Comparing methods with experiment: volume

### LiBiO2 (Ibam)
| source | value | notes |
|---|---|---|
| r2SCAN+D4 | 14.09 Å³/atom | calculated |
| HSE | 14.58 Å³/atom | calculated |
| r2SCAN+rVV10 | 13.99 Å³/atom | calculated |
| r2SCANh | 14.63 Å³/atom | calculated |
| r2SCAN+D3 | 13.97 Å³/atom | calculated |
| r²SCAN | 14.67 Å³/atom | calculated |
| GGA-PBE | 14.94 Å³/atom | calculated |
| measured | 14.51 Å³/atom | diffraction |

### Sm3Pt7Sb4 (C2/m)
| source | value | notes |
|---|---|---|
| r²SCAN | 20.59 Å³/atom | calculated |
| measured | 20.12 Å³/atom | diffraction |

### C5H6N2OS (P21/c)
| source | value | notes |
|---|---|---|
| r2SCAN+rVV10 | 9.89 Å³/atom | calculated |
| measured | 10.01 Å³/atom | 100 K, diffraction |
| measured | 10.56 Å³/atom | 295 K, diffraction |

### OsO2 (P42/mnm)
| source | value | notes |
|---|---|---|
| PBE0 | 10.72 Å³/atom | calculated |
| GGA-PBEsol | 10.55 Å³/atom | calculated |
| HSE | 10.71 Å³/atom | calculated |
| r2SCAN+rVV10 | 10.54 Å³/atom | calculated |
| optB86b-vdW | 10.73 Å³/atom | calculated |
| AM05 | 10.53 Å³/atom | calculated |
| r2SCAN+D4 | 10.57 Å³/atom | calculated |
| r²SCAN | 10.62 Å³/atom | calculated |
| measured | 10.75 Å³/atom | diffraction |

### C20H10N2 (P-1)
| source | value | notes |
|---|---|---|
| PET-OMAD-S+D3(BJ) (machine-learned potential) | 9.623 Å³/atom | calculated |
| rVV10 | 9.936 Å³/atom | calculated |
| PBEsol+D3 | 9.435 Å³/atom | calculated |
| r2SCAN+D3(BJ) | 9.935 Å³/atom | calculated |
| r2SCAN+D4 | 9.873 Å³/atom | calculated |
| DFT-LDA | 9.058 Å³/atom | calculated |
| HSE06+D3 | 10.28 Å³/atom | calculated |
| PET-OMat-S+D3(BJ) (machine-learned potential) | 9.731 Å³/atom | calculated |
| measured | 10.24 Å³/atom | 100 K, diffraction |

### LiCaAl3N4 (I41/a)
| source | value | notes |
|---|---|---|
| HSE | 11.04 Å³/atom | calculated |
| r2SCAN+rVV10 | 10.99 Å³/atom | calculated |
| r²SCAN | 11.06 Å³/atom | calculated |
| measured | 11.13 Å³/atom | 293 K, diffraction |

### Be2(BO3)F (R-3c)
| source | value | notes |
|---|---|---|
| r²SCAN | 10.13 Å³/atom | calculated |
| AFQMC on the volume (with the RPA's size correction) | 10.23 Å³/atom | calculated |
| GGA-PBE | 10.42 Å³/atom | calculated |
| measured | 10.16 Å³/atom | 153 K, diffraction |

### CsCl-type YCd
| source | value | notes |
|---|---|---|
| GGA-PBE | 26.41 Å³/atom | calculated |
| PET-MAD-S 1.6 (machine-learned potential) | 26.11 Å³/atom | calculated |
| rSCAN | 26.04 Å³/atom | calculated |
| BLYP | 27.49 Å³/atom | calculated |
| HSE | 26.37 Å³/atom | calculated |
| GGA-PBEsol | 25.09 Å³/atom | calculated |
| r²SCAN | 26.1 Å³/atom | calculated |
| vdW-DF2 | 27.49 Å³/atom | calculated |
| measured | 25.72 Å³/atom | diffraction |

### Cs2Co3S4 (Ibam)
| source | value | notes |
|---|---|---|
| r²SCAN | 24.56 Å³/atom | calculated |
| r2SCAN+rVV10 | 23.88 Å³/atom | calculated |
| measured | 24.73 Å³/atom | diffraction |

### Sr2InTaO6 (I4/m)
| source | value | notes |
|---|---|---|
| MACE-MPA-0 (machine-learned potential) | 13.9 Å³/atom | calculated |
| HSE | 13.39 Å³/atom | calculated |
| GGA-PBEsol | 13.36 Å³/atom | calculated |
| r2SCANh | 13.33 Å³/atom | calculated |
| GGA-PBE | 13.8 Å³/atom | calculated |
| r²SCAN | 13.43 Å³/atom | calculated |
| PET-OMat-S (machine-learned potential) | 13.84 Å³/atom | calculated |
| measured | 13.68 Å³/atom | diffraction |

### SrC2 (C2/c)
| source | value | notes |
|---|---|---|
| r²SCAN | 17.86 Å³/atom | calculated |
| measured | 19.25 Å³/atom | diffraction |

### chalcomenite (CuSeO3·2H2O)
| source | value | notes |
|---|---|---|
| r2SCAN+U | 10.13 Å³/atom | calculated |
| r²SCAN | 10.14 Å³/atom | calculated |
| measured | 10.24 Å³/atom | diffraction |
| measured | 10.28 Å³/atom | diffraction |

### NHS2O4Cl2 (P21/c)
| source | value | notes |
|---|---|---|
| r2SCAN+rVV10 | 15.99 Å³/atom | calculated |
| measured | 16.59 Å³/atom | diffraction |

### CuC3N7H4 (P-1)
| source | value | notes |
|---|---|---|
| r2SCAN+rVV10 | 10.85 Å³/atom | calculated |
| measured | 11.46 Å³/atom | 173 K, diffraction |

### γ-CaP2O6 (Cc)
| source | value | notes |
|---|---|---|
| r²SCAN | 13.11 Å³/atom | calculated |
| measured | 13.07 Å³/atom | 296 K, diffraction |

### SrPt3Al2 (P6/mmm)
| source | value | notes |
|---|---|---|
| DFT-LDA | 17.64 Å³/atom | calculated |
| r²SCAN | 18.24 Å³/atom | calculated |
| GGA-PBE | 18.63 Å³/atom | calculated |
| SCAN | 17.62 Å³/atom | calculated |
| HSE | 18.19 Å³/atom | calculated |
| GGA-PBEsol | 17.97 Å³/atom | calculated |
| HISS | 18.05 Å³/atom | calculated |
| PET-MAD-S 1.6 (machine-learned potential) | 18.31 Å³/atom | calculated |
| measured | 18.02 Å³/atom | 293 K, diffraction |